Computed values

Formula  Symmetry  System  experiment  Method  Computed minimum direct energy gap [eV]
Ge2 N4 Si1  P2_1/m  +6.75% shear deformation between [001] and [010]  -  HSE06@PBE  4.269
chalcopyrite ZnGeAs2  -  -  band gap = 1.15 eV  hybrid DFT (HSE06)  1.047
RbI  Pm-3m  on the lattice of CsI  unstrained RbI (rocksalt, Fm-3m): band gap = 6.1 eV  HSEsol  4.152
Ge4 N4 O1 S1  Cm  -1% uniaxial strain parallel to [010]  -  HSE06@PBE  4.247
In4 S1 Se3  P3m1  +0.75% biaxial strain parallel to (0001)  -  HSE06@PBE  0.962
Ge3 Si4 Sn1  Cm  +1.6% uniaxial strain parallel to [010]  -  DFT (PBE)  0.163
Ba2 Hf1 O6 Zr1  P4/mmm  -  -  HSE06@PBE  5.335
sillimanite (Al2SiO5)  Pnma  +0.8% biaxial strain in the (100) plane  unstrained Al2SiO5 (Pnma): band gap = 9.1 eV (single crystal, XPS valence edge plus core-level electron energy loss onset)  HSE06@PBE  7.180
Al1 N2 Y1  P3m1  -  -  DFT (PBEsol)  2.539
B6N5P  Cm  +2% biaxial strain in the (010) plane, other dimensions held  -  HSE06@PBE  2.952
Y3Sc4GaN8  Pmmm  -1% uniaxial strain along [100]  -  HSE06+D3(BJ)-ATM  1.129
Al1 Bi2 O6 Sc1  P4/mmm  at 6 GPa  -  PW91  1.107
β-LiGaO2  -  +1% biaxial strain parallel to (010)  unstrained LiGaO2 (Pna21): band gap = 5.6 eV (powder, optical band gap)  mBJ  5.294
Ge1 Mg1 N2  R-3m  under uniaxial strain of +1.6% in the [0001] direction, other dimensions fixed  Ge1 Mg1 N2 (Pna21): band gap = 4.28 eV (film, optical transmittance)  HSEsol  3.750
cubic SrZrO3  Pm-3m  -  -  HSEsol  5.213
Bi2 Ca1 Mg2  P-3m1  -  -  r²SCAN0  2.087